AuGaTe2 (I-42d)
functional: AM05
V/N: 30.7 Å³/atom

InNa₂SbI₆ (R3)
functional: DFT-LDA
V/N: 36.5 Å³/atom

Pd₂ZrLaGe₂ (P3̄m1)
functional: DFT (PBEsol)
V/N: 19.6 Å³/atom

Pd3Cu2Ag (P-3m1)
functional: HISS
V/N: 14.5 Å³/atom

PdTe₅ (P2/m)
functional: HISS
V/N: 29.2 Å³/atom

orthorhombic PtSi (Pnma)
functional: DFT-LDA
V/N: 14.7 Å³/atom
experiment: volume = 14.95 Å³/atom (diffraction)

AcLaLi₄K₂As₄ (C2/m)
functional: r2SCAN meta-GGA
V/N: 25.4 Å³/atom

ordered Mg₀.₂₅Zn₀.₇₅O (Cmmm), -0.8% uniaxial strain along [100]
functional: r2SCAN meta-GGA
V/N: 9.6 Å³/atom

KSmSe2 (R-3m), at 1 GPa
functional: CHGNet 0.3.0 (machine-learned potential)
V/N: 30.0 Å³/atom

Sc3Ru2Ga (P4/mmm)
functional: DFT (PBEsol)
V/N: 16.7 Å³/atom

Sn5S4Se (I4/mmm)
functional: PET-OMAD-S (machine-learned potential)
V/N: 24.2 Å³/atom

Zn₄AgInLa₆ (I4/mmm), -1.2% uniaxial strain along [001]
functional: DFT (PBEsol)
V/N: 26.0 Å³/atom

PbSn₄GeSi₂ (Cm)
functional: r2SCAN meta-GGA
V/N: 30.0 Å³/atom

GaCuSe₂ (Pm), at 0.5 GPa
functional: PET-OMAD-S+D3(BJ) (machine-learned potential)
V/N: 18.6 Å³/atom
experiment: GaCuSe2 (I-42d) at ambient pressure: volume = 21.76 Å³/atom (293 K, diffraction)

TlNa₂KBrCl₃ (Pm), +3% biaxial strain in the (001) plane
functional: HSE06 hybrid DFT
V/N: 29.7 Å³/atom

GaSeCl (P2₁/m)
functional: r2SCAN+D3(BJ)
V/N: 26.1 Å³/atom

SrPd3PtAg (R3m)
functional: DFT (PBEsol)
V/N: 17.9 Å³/atom

Cu2Ga3 (P-3m1), +1.5% uniaxial strain along [0001]
functional: HSE06 hybrid DFT
V/N: 15.5 Å³/atom

Ta2NbMo3 (R-3m)
functional: r2SCAN meta-GGA
V/N: 17.3 Å³/atom

Pd₃Nb₂ (Immm)
functional: r2SCAN meta-GGA
V/N: 15.9 Å³/atom

NiYB₂ (Amm2)
functional: DFT (PBEsol)
V/N: 13.3 Å³/atom

ordered Sn₀.₅Si₀.₅O₂ (Cmmm), at 10 GPa
functional: DFT (PBEsol)
V/N: 9.6 Å³/atom

Ga₃ZnCa (I4̄m2)
functional: r2SCAN+SOC
V/N: 19.1 Å³/atom

Ni₂FeMgC (P4/mmm), -1% uniaxial strain along [100]
functional: r2SCAN meta-GGA
remark: doubtful
V/N: 11.1 Å³/atom